First-principles data

compound; space group; case; theory; remark; result; observed
Hf2MnAu9; No. 123; -; DFT-PBEsol; -; volume 18 Å³ per atom; -
selenium(VI) oxide; No. 114; at 2 GPa; HSE06+D3(BJ); -; calculated band gap 4.3 eV; -
CsRbK2Pt2Te4; No. 5; -; DFT-HSE06; -; calculated smallest direct gap 2.148 eV; -
PbGeSi; No. 164; +2.4% biaxial strain in the (0001) plane; DFT-HSE06; -; calculated band gap 0.0 eV; -
CsNaZnS2; C2/c; -; DFT-PBEsol; without LO-TO splitting; highest zone-center phonon 321 cm⁻¹; -
KGaC2O6; R-3; -; MACE-MPA-0+D3(BJ) (machine-learned potential); -; "elastic constant C44 19.92 GPa; Poisson's ratio (Hill average) 0.287; longitudinal speed of sound in a polycrystal 5.653 km/s; transverse speed of sound in a polycrystal 3.087 km/s; elastic Debye temperature 446.3 K"; -
C2H12N12O4; No. 15; at 4 GPa; HSE06+D3; -; calculated band gap 3.2 eV; -
CsCl-type ZnY; -; -; optB88-vdW; -; volume 23 Å³ per atom; volume = 22.56 Å³/atom (diffraction)
NiAg2CuO4; No. 10; +1% biaxial strain in the (001) plane; DFT-HSE06; -; magnetic moment 0.4 μB per atom; -
Tl2FeFCl3; No. 71; -; DFT-HSE06; not the ground state; largest spin moment on one atom 3.571 μB; -
Mn3Si; Pm-3n; spins alternating (111) planes; DFT-r2SCAN; doubtful: it includes the strain energy of another functional's geometry; energy relative to the ferromagnetic start -58.33 meV per Mn atom; -
C6H12O6Re2S2; No. 2; at 4 GPa; DFT-HSE06; doubtful; electron effective mass 2.21 electron masses; -